Computed values

1. Be2SnSiSbAs3 [P1]: r2SCAN volume 22.0 Å³/atom
2. Ti₄AuZnC₂ [P-6m2, hexagonal]: PET-OMAD-S (machine-learned potential) volume 13.4 Å³/atom
3. MgAgPdAl₂ [P-1, triclinic]: r2SCAN volume 16.6 Å³/atom
4. SrCo₂Ga₂ [P4/nmm, tetragonal]: MACE-MPA-0 (machine-learned potential) volume 17.8 Å³/atom
5. MnFe₃Co₃ [R3m, rhombohedral]: r2SCAN (remark: doubtful) volume 11.8 Å³/atom
6. MgHg₂MnTe₄ [P-4m2, tetragonal]: PBEsol volume 33.0 Å³/atom
7. rock-salt PbPo: r2SCAN+rVV10 volume 36.2 Å³/atom; vs measured: volume = 35.77 Å³/atom (diffraction)
8. BaPt₄Al₄ [I4/m, tetragonal]: PET-MAD-S 1.6 (machine-learned potential) volume 19.9 Å³/atom
9. TeOS [P21/m]: rev-vdW-DF2 (remark: doubtful: it relaxed to a cell whose proportions differ from the given one's by over 8%) volume 18.2 Å³/atom
10. AlInGa6Te6Se2 [Cm]: rev-vdW-DF2 volume 30.0 Å³/atom
11. BaAu₃TlIn₂ [Pm, monoclinic]: r2SCAN volume 25.0 Å³/atom
12. Mn₃CrPt₁₂ [Im-3m, cubic]: PBEsol volume 14.5 Å³/atom